At the a Pourbaix diagram (r2SCAN+D4, with tabulated energies of ions and oxides) level, RhSbSe (P213) shows a peak proportion of atoms other than oxygen and hydrogen passing into solution or the gas phase in the −0.7 to 0.7 V window at pH 7 of 33 %, a Pilling–Bedworth ratio for the O-containing solids formed at the material's least stable point from −0.7 to 0.7 V at pH 7 of 1.1 and a maximum Pourbaix decomposition energy at pH 7 from −0.7 to 0.7 V of 0.36 eV per atom. According to a Pourbaix diagram (r2SCAN+rVV10, with tabulated energies of ions and oxides), Bi4Te3Se3 (Pmn21) has a peak proportion of atoms other than oxygen and hydrogen passing into solution or the gas phase in the −0.7 to 0.7 V window at pH 7 of 60 %, a Pilling–Bedworth ratio for the O-containing solids formed at the material's least stable point from −0.7 to 0.7 V at pH 7 of 0.7 and a maximum Pourbaix decomposition energy at pH 7 from −0.7 to 0.7 V of 0.76 eV per atom. According to a Pourbaix diagram (r2SCAN+rVV10, with tabulated energies of ions and oxides), orthorhombic AgPbAuTeSe (Cmc21, #36) has a peak proportion of atoms other than oxygen and hydrogen passing into solution or the gas phase in the −0.7 to 0.7 V window at pH 7 of 40 %, a Pilling–Bedworth ratio for the O-containing solids formed at the material's least stable point from −0.7 to 0.7 V at pH 7 of 0.0 and a maximum Pourbaix decomposition energy at pH 7 from −0.7 to 0.7 V of 0.54 eV per atom. According to a Pourbaix diagram (r2SCAN, with tabulated energies of ions and oxides), Cd3ZnTe2Se2 (Pc) has a peak proportion of atoms other than oxygen and hydrogen passing into solution or the gas phase in the −0.7 to 0.7 V window at pH 7 of 58 %, a Pilling–Bedworth ratio for the O-containing solids formed at the material's least stable point from −0.7 to 0.7 V at pH 7 of 0.6 and a maximum Pourbaix decomposition energy at pH 7 from −0.7 to 0.7 V of 0.61 eV per atom.